Computed values

Q: What does r2SCAN0 give for In<sub>2</sub>Ga<sub>3</sub>P<sub>4</sub>Sb (Cm, monoclinic)?
A: The calculated smallest direct gap is 2.314 eV.

Task: estimate the HSE06+D3 result for AgAuCl4 (C2/m) (+1.5% uniaxial strain along [001]).
Answer: calculated smallest direct gap 2.239 eV, energy relative to the unstrained cell 0.190 meV/atom and uniaxial stress, positive in tension 0.206 GPa

Task: estimate the GW (G₀W₀@PBE) result for Ga2Al3N5 (C2/m).
Answer: calculated smallest direct gap 4.175 eV
As measured, Ga2Al3N5 (alloy, P63mc) has a band gap of 5.0 eV (film, 10 K, band-edge photoluminescence peak).

Q: What does HLE16 give for KAlO<sub>2</sub> (Pbca, orthorhombic) ((001)-plane biaxial strain: +0.8%)?
A: The calculated smallest direct gap is 6.072 eV.

Task: estimate the AM05 result for GaVO<sub>4</sub> (P1, triclinic).
Answer: calculated smallest direct gap 2.341 eV

Q: What does HSE06+D3 give for Ga<sub>3</sub>AlTeSe<sub>3</sub> (P3m1, trigonal) (P = 1 GPa)?
A: The calculated smallest direct gap is 1.438 eV and the hole mass (harmonic mean over directions) is 0.330 m_e.

Q: What does B3PW91 give for HfSi<sub>5</sub>N<sub>8</sub> (I-4, tetragonal)?
A: The calculated smallest direct gap is 5.219 eV.

Q: What does r2SCAN+D3(BJ) give for BaGa<sub>2</sub>PbO<sub>6</sub> (R-3, rhombohedral)?
A: The calculated smallest direct gap is 3.020 eV.